[PBE+D2] ZrBr (zirconium monobromide) (R-3m, #166): Fermi-surface average of vF = 1.942 10⁵ m/s
[r²SCAN] 4H hexagonal silver, [0001]–[11-20] shear strain: +3%: Fermi-surface average of vF = 13.90 10⁵ m/s, E(ε) − E(0) = 0.939 meV atom⁻¹, stress in shear = 0.585 GPa
[AM05] NiAs-type titanium monotelluride (remark: doubtful): Fermi-surface average of vF = 2.063 10⁵ m/s
[PBE] ClNNi₂ (P-4m2, #115): Fermi-surface average of vF = 1.437 10⁵ m/s
[PBEsol+D3(BJ)] GaInNSb (R3m, #160) (remark: doubtful): Fermi-surface average of vF = 4.103 10⁵ m/s
[revPBE] MgPb (Pmma, #51): Fermi-surface average of vF = 10.77 10⁵ m/s
[PBEsol] L12 AlZr₃ (remark: doubtful): Fermi-surface average of vF = 3.212 10⁵ m/s
[rSCAN] AuCuSnBi (P3m1) (remark: doubtful): Fermi-surface average of vF = 8.435 10⁵ m/s
[PBE] NiAl3 (Cmmm) (remark: doubtful): Fermi-surface average of vF = 6.405 10⁵ m/s
[PBE] CoAl (cobalt aluminide) (R-3m, #166), under biaxial strain of -1% in the (0001) plane: Fermi-surface average of vF = 2.624 10⁵ m/s, spin polarisation of the electronic states near the Fermi level = -43.45 %, highest spin magnetic moment among all atomic sites = 1.398 μB, E(ε) − E(0) = 2.462 meV atom⁻¹, average in-plane stress (σxx + σyy)/2 (tensile > 0) = -2.968 GPa
[PBEsol] MgHfZr2 (Pmm2), at 2 GPa (remark: doubtful): Fermi-surface average of vF = 2.059 10⁵ m/s
[PBE] L12 zirconium trialuminide (Pm-3m, #221) (remark: doubtful): Fermi-surface average of vF = 7.056 10⁵ m/s
[r²SCAN] half-Heusler ErNiSb (F-43m, #216): Fermi-surface average of vF = 1.209 10⁵ m/s, highest spin magnetic moment among all atomic sites = 2.946 μB
[r²SCAN] hexagonal close-packed zirconium, at a pressure of 2 GPa (remark: doubtful): Fermi-surface average of vF = 3.814 10⁵ m/s
[PBEsol] Co₂Th (P6/mmm, #191): Fermi-surface average of vF = 1.443 10⁵ m/s
[LDA] L1₁-ordered CuPt, +1% biaxial strain in (0001), no Poisson relaxation: Fermi-surface average of vF = 7.398 10⁵ m/s, E(ε) − E(0) = 4.240 meV atom⁻¹, average in-plane stress (σxx + σyy)/2 (tensile > 0) = 5.540 GPa
[PBEsol] HgMnTe₂ (P-4m2, #115) (remark: not the ground state): Fermi-surface average of vF = 3.239 10⁵ m/s, highest spin magnetic moment among all atomic sites = 4.191 μB
[PBE] HNNi₂ (P-4m2, #115): Fermi-surface average of vF = 1.759 10⁵ m/s
[LDA] La2ScNb (Pmm2) (remark: doubtful): Fermi-surface average of vF = 2.435 10⁵ m/s
[PBE] Sb (P63/mmc): Fermi-surface average of vF = 10.11 10⁵ m/s, polycrystalline shear modulus in the Voigt-Reuss-Hill approximation = 18.40 GPa, VRH-averaged elastic modulus E = 49.21 GPa, energy difference ΔE with respect to the R-3m phase = 152.3 meV atom⁻¹; vs experimental value: Sb (R-3m): shear modulus = 20.4 GPa, Young's modulus = 78 GPa (293 K)
[PBEsol] hcp lead (P6₃/mmc, #194) (remark: doubtful): Fermi-surface average of vF = 10.42 10⁵ m/s, Voigt-Reuss-Hill Poisson ratio ν_VRH = 0.389, polycrystalline transverse sound velocity = 0.985 km/s, Debye temperature from elastic constants = 106.8 K; vs experimental value: Pb (Fm-3m): Poisson's ratio = 0.44 (polycrystal, 295 K), transverse speed of sound = 700 m/s (293 K); Pb (phase not stated): Debye temperature = 88 K (14 to 573 K, calorimetric, heat capacity Debye fit)
[vdW-DF] CoCu3 (Pmm2) (remark: doubtful): Fermi-surface average of vF = 2.941 10⁵ m/s
[LDA] MnTe (P63/mmc), +1.2% biaxial strain in the (0001) plane: Fermi-surface average of vF = 3.178 10⁵ m/s, highest spin magnetic moment among all atomic sites = 4.215 μB, E(ε) − E(0) = 1.700 meV atom⁻¹, average in-plane stress (σxx + σyy)/2 (tensile > 0) = 1.040 GPa; vs experimental value: MnTe (P63/mmc): ordered moment = 4.62 μB (for Mn, at 2 K, by neutron diffraction, on a single crystal)
[PBEsol] CrO₂Pt (R-3m, #166) (remark: not the ground state; doubtful): Fermi-surface average of vF = 5.840 10⁵ m/s
[PBE] AgIr (R-3m, #166): Fermi-surface average of vF = 3.463 10⁵ m/s, spin polarisation of the electronic states near the Fermi level = -13.91 %, highest spin magnetic moment among all atomic sites = 0.392 μB
[SCAN] CsCl-type CaPd (Pm-3m) (remark: doubtful): Fermi-surface average of vF = 7.195 10⁵ m/s
[AM05] AuInS₂ (P3m1, #156) (remark: doubtful): Fermi-surface average of vF = 3.949 10⁵ m/s
[PBEsol+SOC] AuSn₂ (Fm-3m, #225) (remark: doubtful): Fermi-surface average of vF = 8.750 10⁵ m/s
[LDA] MnBi (P63/mmc), -0.75% biaxial strain in the (11-20) plane: Fermi-surface average of vF = 3.253 10⁵ m/s, spin polarisation of the electronic states near the Fermi level = -27.42 %, highest spin magnetic moment among all atomic sites = 2.910 μB, E(ε) − E(0) = 0.978 meV atom⁻¹, average in-plane stress (σxx + σyy)/2 (tensile > 0) = -0.759 GPa; vs experimental value: MnBi (P63/mmc): ordered moment = 3.9 μB (for Mn, at 5 K, by neutron diffraction, on a single crystal)
[PBEsol] AuZn3 (P-6m2) (remark: doubtful): Fermi-surface average of vF = 11.54 10⁵ m/s
[PBE] Nb2CN (P3m1) (remark: doubtful): Fermi-surface average of vF = 3.346 10⁵ m/s
[PBEsol] HfMoN2 (P-3m1), -1% biaxial strain in the (0001) plane: Fermi-surface average of vF = 3.975 10⁵ m/s